DFT results

With AFQMC on cohesion (with the RPA's size correction), we obtain for GaAlAsP [R3m] a cohesive energy from auxiliary-field quantum Monte Carlo of 3.85 eV/atom.

Calculations on copper(II) orthovanadate [P-1] with HSE06 yield a volume of 12.8 Å^3/atom. When it is measured, the volume is 11.98 Å³/atom (diffraction).

With r2SCAN, we obtain for cohenite (iron carbide) a total magnetic moment per atom of 1.75 μB/atom. In the lab, it shows a saturation moment per atom of 1.2 μB (cementite, 291 K, average per Fe atom at 18 C).

With r2SCAN, we obtain for Fe5Ge2 [R-3m] a modulus of rigidity of 36 GPa and a Young's modulus of 100 GPa.

With r2SCAN, we obtain for the (0001) surface of SrAg3Sb2 [P-3m1] a surface energy of 0.42 J/m2.

With r2SCAN, we obtain for TiCrC2 [P6_3/mmc] a ΔHf of -0.43 eV/atom.

Calculations on Ba6ZrO8 [Fm-3m] with QSGW yield a minimum direct band gap (QSGW) of 5.85 eV.

With r2SCAN, we obtain for Zr4C3N [R-3m] a theoretical density of 6.70 g/cm³, an energy relative to competing phases of 7 meV/atom, a crystal binding energy relative to isolated atoms of 7.58 eV/atom and a N(EF) of 0.14 per eV per atom.

With r2SCAN, we obtain for the (001) surface of Bi7Ta3O18 [P1] a surface energy of 0.60 J/m2.

Calculations on the (211) surface of manganese distannide [I4/mcm] with r2SCAN yield a surface energy of 0.75 J/m2.

With the RPA on formation and cohesion (on r²SCAN's orbitals), we obtain for BaMg2P2 [P-3m1] a RPA formation energy of -1.15 eV/atom and a RPA atomization energy per atom of 3.39 eV/atom.

With r²SCAN+rVV10, we obtain for antifluorite sodium selenide [Fm-3m] a compression modulus of 27 GPa.